Computed values

C2Sn2TaTi2 (R-3m)
functional: r2SCAN
bulk modulus: 143 GPa

AlMgNaP2 (P21/c)
functional: r2SCAN
bulk modulus: 47 GPa

Bi2MoO6 (P-421m)
functional: r2SCAN+rVV10
energy of formation: -1.76 eV per atom

rhombohedral O3V2
functional: r2SCAN
remark: the magnetic order is undecided
largest atomic moment: 1.37 μB
magnetisation: 0.00 T
measured: ordered moment 1.2 μB (for V)

(0 1 2)-oriented Ga3GeSr2 surface (Fmmm)
functional: r2SCAN
work function: 3.54 eV

(1 1 0)-oriented Ba3LaLi3O9Sm2 surface (C2221)
functional: r2SCAN+rVV10
remark: 4f levels left out
semilocal ionisation energy: 3.89 eV
semilocal electron affinity: 0.46 eV

NiCr2O7 (P-1)
functional: r2SCAN+U
remark: the magnetic order is undecided
largest atomic moment: 1.67 μB
magnetisation: 0.00 T
lead of parallel spins over the best other order: 0.0 meV per magnetic atom

Sb2Ti (Pnma)
functional: r2SCAN+rVV10
bulk modulus: 93 GPa
measured: Sb2Ti (CuAl2-type, I4/mcm): bulk modulus 91 GPa (resonant ultrasound spectroscopy)

GeNa4Te4 (P-421c)
functional: r2SCAN+rVV10
energy of formation: -0.79 eV per atom

(3 3 1)-oriented cubic Laves phase Al2Gd surface
functional: r2SCAN
surface energy: 1.39 J/m²

FeK8S16Sb7 (C2)
functional: HSE06
computed band gap: 1.85 eV

NaBiF6 (R-3)
functional: HSEsol
energy of formation: -2.23 eV per atom

ordered Hf0.5Ti0.5IrPt2 (I4/mmm)
functional: PBEsol
density: 19.21 g/cm³
energy above competing phases: 60 meV/atom
states at Fermi level: 0.62 per eV per atom

BaCsH3 (Pnma)
functional: r2SCAN
volume: 27.3 Å³ per atom

CuOs11Re4 (Amm2), non-spin-polarized
functional: r2SCAN
volume: 14.1 Å³ per atom

AlNb4Sb2 (I4/mcm)
functional: r2SCAN
volume: 19.6 Å³ per atom

B2MoS4 (R3)
functional: HSE06
computed band gap: 2.12 eV

W4BeB4 (Cmcm)
functional: r2SCAN
density: 14.58 g/cm³
cohesive energy: 7.03 eV/atom
states at Fermi level: 0.30 per eV per atom

Nb31WGe15B (Cm)
functional: r2SCAN
energy of formation: -0.48 eV per atom

C9Cs (C2/m)
functional: r2SCAN
volume: 14.3 Å³ per atom

BaOTeZn (Cmcm)
functional: r2SCAN
volume: 23.7 Å³ per atom

AsGa3S3 (Pmn21)
functional: r2SCAN+rVV10
density: 4.18 g/cm³
energy above competing phases: 31 meV/atom
cohesive energy: 3.73 eV/atom

B6Co20Mn3 (Fm-3m)
functional: r2SCAN
volume: 9.8 Å³ per atom

Ag2BiY5 (I4/mcm)
functional: PBEsol
computed band gap: 0.00 eV

(0 0 1)-oriented HgMn3O7 surface (P-1)
functional: the study of adsorption in HSE06 (starting from r2SCAN's structures)
adsorption energy of H2O by HSE06: -0.87 eV
adsorption energy of NH3 by HSE06: -1.37 eV
adsorption energy of H2O less that of NH3 by HSE06: 0.50 eV

RhTe6Zr2 (P-3m1)
functional: r2SCAN
energy of formation: -0.84 eV per atom

AlGeLaO6Sr (F-43m)
functional: HSE06
computed least direct gap: 5.33 eV
computed band gap with spin-orbit coupling: 5.32 eV
density: 6.44 g/cm³
energy above competing phases: 57 meV/atom

C9GeSi8 (P3m1)
functional: DD-r2SCANH with spin-orbit coupling
excess of the least direct gap over the band gap by DD-r2SCANH: 1.74 eV

Al7Mn7Ni2 (P4/mmm)
functional: r2SCAN
remark: the magnetic order is undecided
net moment: 0.14 μB per atom

GeTa2Te4 (P21/c)
functional: r2SCAN+rVV10
bulk modulus: 40 GPa

KSr7Ir4Ta4O24 (P-4)
functional: r2SCAN
remark: the magnetic order is undecided
largest atomic moment: 0.11 μB
magnetisation: 0.02 T
size of the spin polarisation at Fermi level: 57 %
lead of parallel spins over the best other order: 3 meV per magnetic atom

TeZr (P-6m2)
functional: r2SCAN+rVV10
shear modulus: 61 GPa
Young's modulus: 153 GPa